DFT results

graphite (C) (space group P63/mmc), +1% biaxial strain in the (0001) plane by LDA (remark: without LO-TO splitting) → highest zone-center phonon 1502 cm⁻¹; vs expt.: unstrained C (hexagonal graphite, P63/mmc): highest zone-centre phonon = 1588 cm⁻¹ (298 K, E1u mode, infrared-active, infrared reflectance)
ZnTe (zinc telluride), (001)-plane biaxial strain: +2% by PBEsol (remark: without LO-TO splitting) → highest zone-center phonon 181 cm⁻¹; vs expt.: unstrained ZnTe (zinc blende, F-43m): highest zone-centre phonon = 177 cm⁻¹ (single crystal, 300 K, off-resonance Raman)